DFT results

Experimentally, ScVO4 (I41/amd) has an optical gap of 3.49 eV (77 K, lowest band of the luminescence excitation spectrum). According to HSE06, scheelite-type scandium vanadate (I4_1/a, No. 88) has a computed least direct gap of 3.98 eV.
At the HSE06 level, InGeSe (R-3m, No. 166) shows a computed least direct gap of 0.75 eV and a computed band gap with spin-orbit coupling of 0.72 eV.